compound	space group	system	functional	remark	result	observed
SrB2PbO6	No. 148	-	HSE06 hybrid DFT	-	volume 12.6 Å³ per atom	-
InGa6P7	No. 119	biaxially strained by +2% in the (110) plane	HSE06 hybrid DFT	-	lattice constant a 3.904 Å; lattice constant c 39.53 Å; density 4.137 g/cm³; mean distance to the nearest neighbour 2.399 Å; shortest distance from Ga to its first shell of neighbours 2.383 Å; longest distance from Ga to its first shell of neighbours 2.392 Å	-
Sr2TiSnO6	No. 25	-	rigid-ion Morse (force field)	doubtful	volume 12.8 Å³ per atom	-
Sr2CaMgCl8	Cmmm	-	MACE-MPA-0 (machine-learned potential)	-	lowest optical phonon at the zone centre (negative if imaginary) 20.28 cm⁻¹	-
Fe2Co3Ga	No. 164	-	DFT-LDA	-	density of states within about 0.4 eV of the Fermi level 0.849 states/eV per atom; spin polarisation near the Fermi level -51.34 %; largest spin moment on one atom 2.600 μB	-
BaPbAu2As2	No. 164	-	AM05	-	volume 25.1 Å³ per atom	-
CsPbCO3H	P-6m2	at 3 GPa	HSE06@PBE	-	theoretical band gap 1.64 eV	-
RuPt4Zn	P4/mmm	-	HSE06 hybrid DFT	-	lowest optical phonon at the zone centre (negative if imaginary) 61.64 cm⁻¹	-
Nb2TaMo	No. 225	-	RPA@r2SCAN	doubtful: it includes the strain energy of another functional's geometry	energy of formation -0.04 eV per atom	-
C5H9NO3S	No. 1	at 3 GPa	HSE06+D3(BJ)	-	theoretical band gap 5.46 eV	-
Sn3Ge5Se8	No. 8	ordering with Cm symmetry, 75% of pairs unlike	PET-MAD-S 1.6 (machine-learned potential)	doubtful: it includes the strain energy of another functional's geometry	energy of formation -0.28 eV per atom	-
RbLiZnTe2	No. 119	at the lattice parameters of KLiZnTe2	PET-OMAD-S (machine-learned potential)	-	bulk modulus 27 GPa	-
TaNb2Co2Al7	No. 8	-0.75% axial strain in the [010] direction	r2SCAN meta-GGA	-	density of states within about 0.4 eV of the Fermi level 0.611 states/eV per atom; energy relative to the unstrained cell 0.863 meV/atom; uniaxial stress, positive in tension -2.330 GPa	-
Cs2SrSe2O8	No. 166	-	DFT-LDA	doubtful: it includes the strain energy of another functional's geometry	energy of formation -1.79 eV per atom	-
Cd2Ti2SnO8	No. 12	-	LC-ωPBE	-	volume 12.4 Å³ per atom	-
Zr3N4 (trizirconium tetranitride)	No. 62	-	HSE06 hybrid DFT	-	theoretical band gap 2.00 eV	band gap 1.8 eV (optical absorption)
Cu2CdSnSeS3	P1	on the lattice of Cu2CdGeSeS3	r2SCAN meta-GGA	-	mean distance to the nearest neighbour 2.312 Å; mean distance from the Sn site to its 4 nearest neighbours 2.446 Å	-
C8H4Cr2Se8P2	No. 64	-	LDA+U	-	volume 19.0 Å³ per atom	-
MnNi2As	No. 123	-	DFT (PBEsol)	-	density of states within about 0.4 eV of the Fermi level 0.634 states/eV per atom; largest spin moment on one atom 2.902 μB	-
Ba2GaSn2	No. 36	-	r2SCAN meta-GGA	-	density 5.194 g/cm³; mean distance to the nearest neighbour 3.068 Å; lattice constant a 4.656 Å; lattice constant b 18.68 Å; lattice constant c 8.555 Å; mean distance from the Sn site to its first shell of neighbours 3.288 Å	-
LaNi2S4	No. 88	-	DFT (PBEsol)	-	volume 18.5 Å³ per atom	-
Ba2CoF6	I4/mmm	-	DFT (PBEsol)	-	volume 14.6 Å³ per atom	-
BaZn2Si	No. 63	-	DFT (PBEsol)	-	bulk modulus 51 GPa	-
Sr2Ni3Sb4	P-4m2	-	HSE06 hybrid DFT	-	theoretical band gap 0.00 eV	-
Kr (krypton)	No. 229	-	LDA+SOC	-	theoretical smallest direct gap 6.560 eV	Kr (solid, Fm-3m): band gap 11.7 eV
Ba2LaRuO6	No. 148	+3% axial strain in the [0001] direction	HSE06 hybrid DFT	-	lattice constant a 5.997 Å; lattice constant c 15.08 Å; density 6.478 g/cm³; mean distance to the nearest neighbour 2.156 Å; shortest distance from Ru to its first shell of neighbours 1.951 Å; longest distance from Ru to its first shell of neighbours 1.951 Å	-
Cu4PtAl5	No. 123	-	PET-OMat-S (machine-learned potential)	without LO-TO splitting	top optical phonon 356 cm⁻¹	-
SnCdTe2	P-4m2	-	HSE06 hybrid DFT	-	theoretical band gap 0.44 eV	-
C5H16N2O10P2	No. 2	at 2 GPa	HSE06+D3(BJ)	doubtful	mean electron mass 7.87 electron masses	-
AgCu2PS4	I-42m	-	DFT (PBEsol)	-	energy of formation -0.29 eV per atom	-
LuCuO2	No. 166	-	DFT-LDA	-	energy of formation -2.58 eV per atom	-
ZnGeF6 (zinc fluorogermanate)	No. 163	-	DFT (PBEsol)	-	density 4.480 g/cm³; mean distance to the nearest neighbour 1.843 Å; lattice constant a 4.883 Å; lattice constant c 9.049 Å; mean distance from the Ge site to its 6 nearest neighbours 1.816 Å	-